Benchmark for PaCl4 (I41/amd)

Lattice constant c. Calculations give 7.477 Å with PBEsol. Measurements give 7.482 Å (ThCl4 type, body-centred tetragonal, X-ray diffraction).

Formation energy. Calculations give -2.242 eV/atom with r²SCAN and -2.295 eV/atom with r²SCAN+rVV10. Measurements give -1044 kJ/mol, or -2.164 eV/atom (formation enthalpy, 298 K).

Volume. Calculations give 27.62 Å³/atom with SevenNet-0 (machine-learned potential), 27.04 Å³/atom with r²SCAN, 25.72 Å³/atom with PBEsol, 27.66 Å³/atom with MACE-MPA-0 (machine-learned potential), 26.29 Å³/atom with r²SCAN+rVV10 and 27.48 Å³/atom with PET-OMat-S (machine-learned potential). Experiment gives 26.25 Å³/atom (diffraction).

Density. Calculations give 4.71 g/cm³ with r²SCAN+rVV10, 4.814 g/cm³ with PBEsol and 4.58 g/cm³ with r²SCAN. Measurements give 4.72 g/cm³ (tetragonal).

Lattice constant a. Calculations give 8.29 Å with PBEsol. In the lab it is 8.377 Å (ThCl4 type, body-centred tetragonal, X-ray diffraction).